DFT results

| Compound | Space group | System | expt. | Method | Remark | Result |
|---|---|---|---|---|---|---|
| Sc2Hf2Pd9Pt3 | Cm | - | - | r²SCAN-L | - | computed bandgap energy 0.00 eV |
| CoCu15 | P-6m2 | - | - | DFT-PBEsol | - | wavenumber of the lowest-lying optical phonon at the Brillouin zone centre (negative if imaginary) 80.36 1/cm |
| nitronium nitrate (N2O5) | - | under an applied pressure of 0.5 GPa | - | r²SCAN+D3(BJ) | - | effective mass of electrons 8.02 m₀ |
| IrSi4O10 | P4/ncc | - | - | rVV10+U+SOC | - | reciprocal of the direction-averaged inverse hole effective mass 3.166 m₀; maximum local spin moment 1.605 μB; largest orbital moment magnitude on any atom 0.101 μB |
| Mo2GaC | P-6m2 | - | - | LAK | - | mean Fermi velocity ⟨v_F⟩ 3.764 10⁵ m/s |
| Ti6O | P-31m | - | volume 15.43 Å³/atom (diffraction) | DFT-r2SCAN | - | atomic volume 15.2 A^3/atom |
| AgTlS2 | R-3m | - | - | RPA@r²SCAN | - | formation enthalpy -0.18 eV per atom |
| TiMo2Si3C6 | P3m1 | - | - | TASK | doubtful: the average over energy may be far from the value at the Fermi level itself, and can even change the other way | DOS near E_F (about ±0.4 eV) 0.350 states/eV per atom |
| PtNb2S4Se2 | C2/m | -1.2% equibiaxial strain in (010) | - | SOGGA11 | - | DOS near E_F (about ±0.2 eV) 0.174 states/eV per atom |
| Ca3CoO6 | Fm-3m | - | - | PBEsol+SOC | - | net magnetization 0.30 μB/atom |
| In2Se | C2/m | - | - | DFT-HSE06 | doubtful: it includes the strain energy of another functional's geometry | energy difference ΔE with respect to the Pnnm phase -41.48 meV per atom |
| ordered Cd0.5Hg0.5S0.25Se0.5Te0.25 | Amm2 | - | - | DFT-PBEsol | - | formation enthalpy -0.35 eV per atom |
| C6H6N2O4S | Cc | - | - | HSE06+D3 | - | lattice constant a 7.349 Å; unit-cell parameter b 14.45 Å; c lattice constant 7.269 Å; D_calc 1.744 g cm⁻³; mean nearest-neighbour distance 1.179 Å; lattice parameter β (conventional cell) 93.61 degrees |
| ordered Cd0.5Hg0.5S0.75Se0.25 | Pm | -0.75% equibiaxial strain in (010) | - | DFT-HSE06 | - | lattice constant a 5.930 Å; unit-cell parameter b 4.257 Å; c lattice constant 8.379 Å; D_calc 6.289 g cm⁻³; mean nearest-neighbour distance 2.565 Å; minimum first-shell distance around Cd 2.544 Å |
| cubic ScPb2TaO6 | Fm-3m | at 3 GPa | - | AM05 | - | reciprocal of the direction-averaged inverse hole effective mass 0.456 m₀ |
| FeOBr | P2/c | - | - | DFT-HSE06 | - | maximum local spin moment 4.096 μB |
| Mg2ScSbO6 | R3 | - | - | SevenNet-0 (machine-learned potential) | - | wavenumber of the lowest-lying optical phonon at the Brillouin zone centre (negative if imaginary) 195.5 1/cm |
| B20 RuSi | - | +1.5% equibiaxial strain in (111) | - | MACE-MPA-0 (machine-learned potential) | - | elastic strain energy 7.594 meV per atom; average in-plane stress (σ_xx + σ_yy)/2 (tensile > 0) 5.877 GPa |
| MgIn2Se2Te2 | C2 | - | - | DFT-PBEsol | - | atomic volume 31.3 A^3/atom |
| InSeCl | P3m1 | - | - | HSEsol | doubtful | reciprocal of the direction-averaged inverse hole effective mass 0.455 m₀ |
| AlNbO4 | P2/c | - | - | DFT-PBEsol | - | formation enthalpy -2.94 eV per atom |
| LuCoAl2 | Cmcm | - | - | PET-OMat-S (machine-learned potential) | - | wavenumber of the lowest-lying optical phonon at the Brillouin zone centre (negative if imaginary) 91.25 1/cm |
| Cr3NbZr2N6 | P3m1 | - | - | DFT-r2SCAN | - | DOS near E_F (about ±0.4 eV) 0.256 states/eV per atom; spin polarisation near the Fermi level -10.39 %; maximum local spin moment 2.393 μB |
| Ba2AlSbO6 | Fm-3m | - | - | GW (G0W0@PBE) | - | computed E_g^dir 3.324 eV |
| PbHg4SeTe4 | Imm2 | keeping the CdHg4SeTe4 lattice | - | HISS+SOC | - | computed bandgap energy 1.24 eV |
| ordered Ti1.5Zr0.5BiP | P-6m2 | under an applied pressure of 2.5 GPa | - | DFT-HSE06 | - | atomic volume 18.8 A^3/atom |
| Ta2O5 | Pnma | - | - | DFT-r2SCAN | - | onset energy of strong light absorption (abs. coeff. 10/μm) 4.164 eV; reflectance R at λ = 589 nm 14.50 %; extinction coefficient k at 589 nm 0.000 |
| Pb4CdS3Se2 | I4/mmm | +2.4% axial strain in the [001] direction | - | PET-OMat-S (machine-learned potential) | - | atomic volume 28.0 A^3/atom |
| SiS | Cmc21 | +2.25% axial strain in the [100] direction | - | r²SCAN+D3(BJ) | - | elastic strain energy 5.761 meV per atom; uniaxial stress (+ tensile, − compressive) 3.690 GPa |
| Ba3Cu6SiGe2 | C2/m | +2.25% biaxial (001) strain at constant perpendicular cell length | - | DFT-HSE06 | doubtful | elastic strain energy 11.34 meV per atom |
| ordered CsHgBrI1.5Cl0.5 | Pm | +1.6% [001] uniaxial strain, lateral dimensions fixed | - | RS-DDH | doubtful: the cell may not be fully relaxed | computed bandgap energy 4.05 eV |
| TaCrAl6 | P4/mmm | - | - | TM | - | atomic volume 14.8 A^3/atom |